Simulation summary

[GW (G0W0 from PBE)] Mg₂ZnO₃ [P3̄m1]: computed electronic band gap = 5.53 eV
[PBE+D3(BJ)] AlTaCl₈ [P2]: computed direct gap E_g,dir = 2.695 eV
[r²SCAN] GeSi₂ [Imm2], at 1 GPa (remark: without LO-TO splitting): maximum zone-center phonon frequency (no LO-TO splitting) = 493 cm-1
[PBEsol] BaSrTi2O6 [Fm-3m], +0.75% biaxial strain in the (001) plane: computed direct gap E_g,dir = 1.772 eV [experiment: BaSrTi2O6 (alloy, Pm-3m): smallest direct gap 3.96 eV (film, optical transmittance)]